{"compound": "V4N2AsSb", "space_group": "P-6m2", "system": "on the lattice of Ti4N2AsSb", "method": "HSE06", "computed bandgap [eV]": 0.0}
{"compound": "MgSbS₂Br", "space_group": "#12", "method": "PBEsol", "mean atomic volume [A^3/atom]": 23}
{"compound": "PtK₂Sb₂", "space_group": "#63", "method": "AM05", "computed bandgap [eV]": 0.2}
{"compound": "ScNaS₂", "space_group": "#164", "method": "AM05+SOC", "computed lowest direct band-gap energy E_dir [eV]": 2.330}
{"compound": "Zn₂HgCd₃Te₆", "space_group": "#156", "system": "at 1.5 GPa", "method": "HSE06", "min. optical phonon freq. at Γ (imag. as negative) [1/cm]": 17.92}
{"compound": "AgInS2", "space_group": "Pmn21", "method": "r2SCAN", "mean atomic volume [A^3/atom]": 25, "expt.": "AgInS2 (R-3m): volume 19.76 Å³/atom (diffraction)"}
{"compound": "TaNb3V4Al4", "space_group": "Pmm2", "system": "+1% biaxial strain in the (001) plane", "method": "PET-MAD-S 1.6 (machine-learned potential)", "min. optical phonon freq. at Γ (imag. as negative) [1/cm]": 69.97}
{"compound": "ScAlN2", "space_group": "Pmmn", "system": "+3% uniaxial strain along [100], other dimensions held", "method": "HSE06", "computed lowest direct band-gap energy E_dir [eV]": 2.091}
{"compound": "gamma′-tetracobalt nitride", "system": "+1.6% biaxial strain in the (001) plane", "method": "PBEsol", "remark": "without LO-TO splitting", "top zone-centre optical mode [1/cm]": 710}
{"compound": "aluminium monoxide", "space_group": "#139", "method": "HSE06", "computed lowest direct band-gap energy E_dir [eV]": 4.310}
{"compound": "ZrCu₂Te₃", "space_group": "#12", "system": "at 4 GPa", "method": "r2SCAN", "density of states within about 0.4 eV of the Fermi energy [states/eV per atom]": 0.107}
{"compound": "Zr6CdAg", "space_group": "Pm-3", "method": "r2SCAN", "room-temperature resistivity [uOhm cm]": 56}
{"compound": "W₃TaHf₄Si₄", "space_group": "#121", "system": "-2.25% biaxial strain in the (001) plane", "method": "r2SCAN", "min. optical phonon freq. at Γ (imag. as negative) [1/cm]": -30.90}
{"compound": "La₂Mg", "space_group": "#63", "method": "r2SCAN+D3(BJ)", "density of states within about 0.2 eV of the Fermi energy [states/eV per atom]": 1.109}
{"compound": "NbTaVC₃", "space_group": "#99", "method": "r2SCAN+rVV10", "density of states within about 0.4 eV of the Fermi energy [states/eV per atom]": 0.439}
{"compound": "PbMg₂O₄", "space_group": "#227", "method": "PBEsol", "remark": "without LO-TO splitting", "top zone-centre optical mode [1/cm]": 629}
{"compound": "SnCa₆S₈", "space_group": "#225", "method": "LDA", "mean atomic volume [A^3/atom]": 23}
{"compound": "Lu4Te5S", "space_group": "Pm", "method": "PBEsol", "remark": "doubtful", "conduction-band effective mass [m_0]": 0.41}
{"compound": "Zn₂Cu₂Ca", "space_group": "#139", "method": "r2SCAN+SOC", "enthalpy of formation [eV atom⁻¹]": -0.2}
{"compound": "FeZr₂Ge", "space_group": "#11", "method": "PBEsol", "incompressibility [GPa]": 144}
{"compound": "CaMgHfZrN4", "space_group": "P2/m", "method": "r2SCAN", "enthalpy of formation [eV atom⁻¹]": -1.7}
{"compound": "GaCuZr", "space_group": "#187", "method": "PBEsol", "enthalpy of formation [eV atom⁻¹]": -0.5}
{"compound": "VNbWC3", "space_group": "I4mm", "system": "+1.5% uniaxial strain along [100]", "method": "HSE06", "computed bandgap [eV]": 0.0}
{"compound": "CaCsCO₃F", "space_group": "#187", "system": "on the lattice of CsSrCO3F", "method": "r2SCAN+D4", "computed lowest direct band-gap energy E_dir [eV]": 4.767}
{"compound": "HfMnF₆", "space_group": "#148", "method": "rev-vdW-DF2", "largest local spin magnetic moment μ_spin [Bohr magnetons]": 4.570}
{"compound": "Ga₂InBSb₃P", "space_group": "#8", "method": "LDA", "mean atomic volume [A^3/atom]": 24}
{"compound": "ScLiK₂Br₆", "space_group": "#87", "method": "r2SCAN+D3(BJ)-ATM", "remark": "doubtful", "conduction-band effective mass [m_0]": 2.87}
{"compound": "Ga₃Sc₅N₈", "space_group": "#47", "method": "GW (G0W0 from HSE06)", "computed bandgap [eV]": 1.9}
{"compound": "ZrAg₃KSe₄", "space_group": "#215", "method": "LAK", "conduction-band effective mass [m_0]": 0.32}
{"compound": "Pb₂CsF₅", "space_group": "#139", "method": "HISS", "computed lowest direct band-gap energy E_dir [eV]": 5.278}
{"compound": "VTiP", "space_group": "#59", "method": "rVV10", "computed bandgap [eV]": 0.0}
{"compound": "Cu2AlBSe4", "space_group": "I-4", "method": "vdW-DF3-opt1", "remark": "doubtful: it includes the strain energy of another functional's geometry", "enthalpy of formation [eV atom⁻¹]": -0.4}